Computed values

compound	space group	case	functional	result	measured
WMoS4	R3m	-	evGW0@r2SCAN	calculated direct gap Eg,dir 2.291 eV	WMoS4 (alloy, P63/mmc): smallest direct gap = 1.92 eV (80 K, reflectance)
Cu3Au-type HfIr3	-	-	TPSS	electronic DOS in a window of about ±0.2 eV centered on the Fermi energy 0.683 states/eV per atom; average Fermi velocity 4.936 10⁵ m/s	-
BaSnSSe	Pmm2	-	DFT (PBEsol)	directional harmonic mean hole mass ⟨1/mh*⟩⁻¹ 0.146 m0	-
GdVO4	P4/nbm	-3% [110] uniaxial strain, lateral dimensions fixed	r2SCAN meta-GGA	maximum local spin moment 6.933 μB; strain energy 7.489 meV per atom; stress along the uniaxial loading direction (positive for tension) -6.812 GPa	-